First-principles data

crystal	space group	experiment	functional	remark	result
SmCrSe3	Pnma	-	DFT-r2SCAN	4f moments left out	largest local moment 2.88 Bohr magnetons; μ_0M_s 0.00 T; min(E_non-FM) − EFM -14 meV per magnetic atom
Mo2Al3B10	P6/mmm	-	DFT-PBEsol	-	computed energy gap 0.00 eV
O3-NaScO2	R-3m	volume 11.77 Å³/atom (diffraction)	r2SCAN+rVV10	-	volume 11.5 Å³/atom
Ca2NF	I41/amd	-	r2SCAN+rVV10	-	volume 15.1 Å³/atom